DFT results

| crystal | symmetry | case | theory | V/N [Å³ per atom] | expt. |
|---|---|---|---|---|---|
| Ac3FeSb6 | C222 | - | r²SCAN | 32.0 | - |
| cubic Cs2TlBiF6 | No. 225 | - | r²SCAN | 23.5 | volume = 23.01 Å³/atom (diffraction) |
| trigonal CsKFe4O7 | No. 149 | - | r²SCAN | 12.8 | - |
| monoclinic Mn2V3O8 | No. 12 | - | r2SCAN+U | 11.0 | - |
| K2BaBr6 | P4/mmm | no spin | r²SCAN | 39.9 | - |
| monoclinic TiSnF8 | No. 7 | - | r2SCAN+rVV10 | 12.8 | - |
| tetragonal Cs3MnO4 | No. 121 | - | PBE | 24.8 | - |
| CuNiPtS3 | P-4m2 | - | r²SCAN | 17.2 | - |
| Ti3Cd2C2 | R-3m | - | r²SCAN | 14.4 | - |
| Cr2TiO6 | C2/c | - | PBE | 11.0 | - |
| TaMnFe2 | Fm-3m | - | r²SCAN | 13.0 | - |
| monoclinic PdMoO4 | No. 15 | - | r²SCAN | 13.3 | - |
| CsNbB2O6 | Pmn21 | - | PBE | 15.4 | volume = 14.58 Å³/atom (diffraction) |
| Mo2(NH3)3Cl6 | Cm | - | r2SCAN+rVV10 | 14.1 | - |
| cubic Ba2ZnPb | No. 225 | - | r2SCAN+rVV10 | 36.4 | - |
| orthorhombic W2CoB2 | No. 71 | - | PBE | 10.3 | volume = 10.26 Å³/atom (diffraction) |